Calculations on Na2BaTa2O7 (#139) with HSE06 hybrid DFT yield a calculated smallest direct band-gap energy Eg,dir of 3.92 eV.

With HSE06 hybrid DFT, we obtain for (NH4)4(CO3)(HCO3)2·H2O (Fmm2) a calculated smallest direct band-gap energy Eg,dir of 6.71 eV.

Calculations on Ba2NF (R-3m) with HSE06 hybrid DFT yield a calculated smallest direct band-gap energy Eg,dir of 1.91 eV.

Calculations on CsCa(NO2)3 (#146) with HSE06 hybrid DFT yield a calculated smallest direct band-gap energy Eg,dir of 4.71 eV.

Calculations on RhSbAs (#14) with r2SCANh yield a calculated smallest direct band-gap energy Eg,dir of 0.87 eV and a D_calc of 8.51 g/cm^3. As measured, it has a band gap of 0.4 eV (ceramic, 300 to 500 K, thermal gap, approximate, resistivity vs temperature) and a density of 8.55 g/cm³ (arsenopyrite, 298 K).

Calculations on Y6MgSi2S14 (#143) with HSE06 hybrid DFT yield a calculated smallest direct band-gap energy Eg,dir of 3.17 eV. Experiment gives Y6MgSi2S14 (hexagonal, P63) a band gap of 2.26 eV.

Calculations on AgInTe2 (I-42d) with HSE06 hybrid DFT yield a calculated smallest direct band-gap energy Eg,dir of 0.99 eV. Measurements on AgInTe2 (I-42d) find a smallest direct gap of 1.12 eV (300 K, absorption).

Calculations on OsSbTe (P21/c) with HSE06 hybrid DFT yield a calculated smallest direct band-gap energy Eg,dir of 1.78 eV.

Calculations on Sr5Mn5O13 (#83) with HSE06 hybrid DFT yield a calculated smallest direct band-gap energy Eg,dir of 2.01 eV.

Calculations on Zn2Mn3O8 (P63mc) with HSE06 hybrid DFT yield a calculated smallest direct band-gap energy Eg,dir of 3.21 eV, a D_calc of 5.32 g/cm^3 and an energy above the convex hull of competing phases of 16 meV atom⁻¹. As measured, Zn2Mn3O8 (ordered spinel) has a density of 5.06 g/cm³ (X-ray density).

With HSE06 hybrid DFT, we obtain for CsLuCdTe3 (Cmcm) a calculated smallest direct band-gap energy Eg,dir of 2.30 eV.

Calculations on Cu2HgSiSe2S2 (#5) with HSE06 hybrid DFT yield a calculated smallest direct band-gap energy Eg,dir of 1.20 eV and a calculated energy gap including spin-orbit interaction of 1.19 eV.

Calculations on In4Sb3P (#215) with HSE06 hybrid DFT yield a calculated smallest direct band-gap energy Eg,dir of 0.32 eV, a D_calc of 5.46 g/cm^3 and an energy above the convex hull of competing phases of 38 meV atom⁻¹.

Calculations on Ag2ZnGeTe4 (#82) with HSE06 hybrid DFT yield a calculated smallest direct band-gap energy Eg,dir of 0.92 eV, a D_calc of 5.83 g/cm^3 and an energy above the convex hull of competing phases of -14 meV atom⁻¹.

With HSE06 hybrid DFT, we obtain for BaMgF4 (#15) a calculated smallest direct band-gap energy Eg,dir of 8.42 eV. Experimentally, BaMgF4 (Cmc21) has an optical gap of 9.5 eV (absorption onset from transmission and excitation spectra).

With HSE06 hybrid DFT, we obtain for K2CeTe3O12 (#166) a calculated smallest direct band-gap energy Eg,dir of 3.48 eV.